Calculated properties

Sn4AgAu2Co [P2/m, #10] by PBEsol => mean density of states in a window of roughly ±0.2 eV centred on EF 0.528 states/eV per atom, spin polarization near the Fermi level -6.78 %, largest atomic spin magnetic moment 0.335 Bohr magnetons
Fe3SSe2 [P-6m2, #187], ε_[1-100] = -2.4%, uniaxial by PBE => magnetic moment per atom 0.93 μ_B/atom
CoCuSi4 [R-3m] by PBEsol => lattice constant a 3.853 angstrom, c lattice constant 18.83 angstrom, mass per unit volume 4.833 g/cm³, nearest-neighbor distance averaged over all atoms 2.312 angstrom, smallest first-neighbour distance of cobalt 2.274 angstrom, maximum distance from Co to its first-shell neighbors 2.330 angstrom
Mn2FeNi [P4mm], +4.5% uniaxial strain along [100], other dimensions held by PBEsol (remark: doubtful) => magnetic moment per atom 0.60 μ_B/atom
AlGaAsSb [P3m1, #156], ε_[0001] = +0.8%, uniaxial by PET-OMAD-S (machine-learned potential) => minimum optical phonon frequency ω_min at the Γ point (imaginary modes negative) 54.10 cm-1
emplectite (BiCuS2), ε_[100] = -3%, uniaxial by PET-OMAD-S (machine-learned potential) => mean atomic volume 21.0 A^3/atom [expt.: unstrained BiCuS2 (Pnma): volume 21.81 Å³/atom (diffraction)]
NbHf2TaC4 [Pmmm, #47] by PET-OMat-S (machine-learned potential) (remark: without LO-TO splitting) => highest optical phonon frequency at Γ 685 cm-1
BiLi2SbS4 [Pmma, #51] by PBE => mean atomic volume 21.1 A^3/atom
AlGa3B2N6 [Amm2, #38], at 0.5 GPa by rev-vdW-DF2 => lattice constant a 6.516 angstrom, cell length b 2.898 angstrom, c lattice constant 15.76 angstrom, mass per unit volume 3.815 g/cm³, nearest-neighbor distance averaged over all atoms 1.637 angstrom, smallest first-neighbour distance of aluminum 1.770 angstrom
Ge4SnC3 [P3m1, #156], biaxial ε∥ = +0.5%, (0001) plane by LDA => mean density of states in a window of roughly ±0.2 eV centred on EF 0.156 states/eV per atom, E(ε) − E(0) 0.633 meV/atom, mean in-plane stress (negative in compression) 1.460 GPa
SrVP2 [I4/mmm] by PBE => mean density of states in a window of roughly ±0.2 eV centred on EF 0.566 states/eV per atom
CuPt-ordered In0.5Ga0.5Sb [R3m, #160] by PBEsol => ΔE relative to the P-4m2 configuration 6.074 meV/atom
L10 IrV, biaxial ε∥ = +0.75%, (001) plane by PET-OMat-S (machine-learned potential) (remark: without LO-TO splitting) => highest optical phonon frequency at Γ 219 cm-1
GeY2S4 [I-4m2, #119], +2.25% strain along the [001] axis, no transverse cell relaxation by MACE-MPA-0 (machine-learned potential) => E(ε) − E(0) 4.418 meV/atom, uniaxial stress (tension positive) 2.506 GPa
Chevrel-phase PbMo6S8, biaxial ε∥ = +2.4%, (0001) plane by GFN1-xTB (tight binding) => mean density of states in a window of roughly ±0.4 eV centred on EF 0.643 states/eV per atom, E(ε) − E(0) 10.30 meV/atom, mean in-plane stress (negative in compression) 3.129 GPa
Ta2O5 [Cmmm, #65], biaxial ε∥ = +1%, (100) plane by PBEsol => minimum optical phonon frequency ω_min at the Γ point (imaginary modes negative) -87.12 cm-1, mean high-frequency relative permittivity 5.543, polarization-averaged long-wavelength refractive index 2.354 [expt.: unstrained Ta2O5 (phase not stated): electronic permittivity 4.84 (refractive index squared), refractive index 2.28 (at 400 nm)]
WO3 [Pm-3m, #221], ε_[110] = -1.5%, uniaxial by PET-OMAD-S (machine-learned potential) => mean atomic volume 13.7 A^3/atom [expt.: unstrained WO3 (P21/c): volume 13.24 Å³/atom (diffraction)]
shandite-type Sn2Co3S2, biaxial ε∥ = -2%, (11-20) plane by LDA => calculated band-gap energy 0.00 eV [expt.: unstrained Sn2Co3S2 (R-3m): band gap 0 eV (metallic, no gap)]
Sn4IrLa2 [Amm2, #38] by PBE => mean atomic volume 27.3 A^3/atom
CuCo [P-6m2, #187], biaxial ε∥ = -1.6%, (11-20) plane by SevenNet-l3i5 (machine-learned potential) => mean atomic volume 11.3 A^3/atom
Sc3Ga5BAl3N12 [P31m, #157], biaxial ε∥ = -3%, (10-10) plane by PBEsol => minimum optical phonon frequency ω_min at the Γ point (imaginary modes negative) 79.49 cm-1
Ti4Zr3N7 [C2/m, #12], ε_[001] = +1.6%, uniaxial by PBEsol => mean atomic volume 10.5 A^3/atom
TiZr5N6 [C2/m, #12] by optB88-vdW => mean atomic volume 11.8 A^3/atom
AlLuSc2O6 [P-6m2, #187], at 16 GPa by LDA => mh* (harmonic average over directions) 1.489 m_0